At the EAM (force field) level, Ni4Pt (I4/m) shows a volume of 11 Å³/atom.
At the HSE06 level, Zn6CuMn (P4/mmm) shows a net magnetic moment of 0.5 μB/atom.
According to DD-RSH-CAM, Rb2ZrCl2Br4 (C2/m) (-1% uniaxial strain along [010]) has a calculated smallest direct gap of 5.631 eV.
According to LAK, Al3NPAs (Imm2) has a volume of 17 Å³/atom.
At the HSE06 level, Y2LuAlO (P4/mmm) shows a formation energy of -1.4 eV/atom.
At the PBEsol+D3(BJ) level, InBa2O3Br (P4/nmm) (-2% equibiaxial strain in (001)) shows an energy relative to the unstrained cell of 8.173 meV/atom and a mean in-plane stress, positive in tension of -3.435 GPa.
According to SOGGA, NiMoSi (Imma) has a density of states within about 0.2 eV of the Fermi level of 0.641 states/eV per atom.
At the TASK level, scheelite-type strontium molybdate (I4_1/a) (+0.75% equibiaxial strain in (001)) shows a calculated band gap of 4.6 eV.
According to vdW-DF-cx, Ba2PI (P-3m1) has a volume of 39 Å³/atom.
According to HSE06, SnLi2K2Se4 (C2/m) has a formation energy of -1.1 eV/atom.
According to r²SCAN, Cu3RhAl4 (Cmmm) has a volume of 13 Å³/atom.
According to WC, ScKTe2 (R-3m) (remark: without LO-TO splitting) has a highest zone-center phonon frequency of 243 cm-1.
At the HSE06 level, YOs2GeAs (I4mm) (remark: without LO-TO splitting) shows a highest zone-center phonon frequency of 300 cm-1.
According to HSE06, CdZn2HgSeTe3 (Cm) (+2% biaxial strain in the (001) plane, other dimensions held) has a mean distance to the nearest neighbour of 2.662 Å, a shortest distance from Te to its first shell of neighbours of 2.702 Å and a longest distance from Te to its first shell of neighbours of 2.855 Å.
At the r²SCAN+rVV10 level, niobium monosulfide (P-6m2) (-1% equibiaxial strain in (10-10)) shows a volume of 15 Å³/atom. Experiment gives unstrained NbS (P-6m2) a volume of 15.55 Å³/atom (diffraction).
At the PBEsol level, In3Ru (P4_2/mnm) (+2% equibiaxial strain in (110)) shows an energy relative to the unstrained cell of 9.412 meV/atom and a mean in-plane stress, positive in tension of 3.320 GPa.
According to PBEsol, Sr2SF2 (I4/mmm) has a formation energy of -3.2 eV/atom.
At the LDA level, barium metatantalate (P-31m) shows an elastic constant C13 of 58.51 GPa, an elastic constant C33 of 97.22 GPa, an elastic constant C44 of 37.07 GPa, a Poisson's ratio (Hill average) of 0.324, a longitudinal speed of sound in a polycrystal of 4.639 km/s and a transverse speed of sound in a polycrystal of 2.365 km/s.
According to LDA, AuSr2P (Fm-3m) has a mean electron effective mass of 0.12 m_e.
According to PET-MAD-S 1.6 (machine-learned potential), molybdenum diarsenide (C2/m) (sheared by +4.5% between the [001] and [010] axes) (remark: without LO-TO splitting) has a highest zone-center phonon frequency of 275 cm-1.
According to HSE06, ordered Mg0.6Hg0.4Te (R3m) (pressurized to 4 GPa) has a calculated smallest direct gap of 1.452 eV.
According to r²SCAN, 4H-zinc sulfide (+2% [11-20] uniaxial strain, lateral dimensions fixed) has a mean distance to the nearest neighbour of 2.345 Å, a shortest distance from Zn to its first shell of neighbours of 2.344 Å and a longest distance from Zn to its first shell of neighbours of 2.354 Å.
At the r²SCAN level, tantalum (Pm-3n) shows an electron-phonon coupling constant λ of 0.393 and an electrons' mean free path at 300 K of 3.372 nm. In experiments on Ta (Im-3m), the electron–phonon coupling constant is 0.7 (empirical, from tunnelling and Tc data).
According to r²SCAN+D3(BJ)-ATM, elpasolite InNaCs2Br6 has a static dielectric constant of 8.
At the PBEsol level, Zr4SiC2Sb (P-6m2) shows a bulk modulus of 154 GPa.
At the WC level, In2Mg (P-62m) (remark: doubtful) shows a density of states within about 0.2 eV of the Fermi level of 0.475 states/eV per atom.
At the PBEsol level, Zr4CN3 (Pmmm) shows a density of states within about 0.2 eV of the Fermi level of 0.315 states/eV per atom, a shear modulus (Hill average) of 170.1 GPa, a Young's modulus (Hill average) of 419.1 GPa, a Poisson's ratio (Hill average) of 0.232, a longitudinal speed of sound in a polycrystal of 8.219 km/s and a transverse speed of sound in a polycrystal of 4.854 km/s.
According to PET-MAD-S 1.6 (machine-learned potential), ordered Si0.5Sn0.5 (Iba2) has a volume of 25 Å³/atom.
According to HSE03, GeSi7C2 (R3m) (-2% biaxial strain in the (0001) plane) has a volume of 16 Å³/atom.
According to vdW-DF-cx, Cu2AgSbTe4 (I-42m) (+1.5% equibiaxial strain in (110)) has a density of states within about 0.2 eV of the Fermi level of 0.273 states/eV per atom.
According to vdW-DF-C09, Al4Ga3ZnSr2 (P-4m2) has a formation energy of -0.4 eV/atom.
At the PBEsol level, AgK3Br3I (Cm) shows a formation energy of -1.4 eV/atom.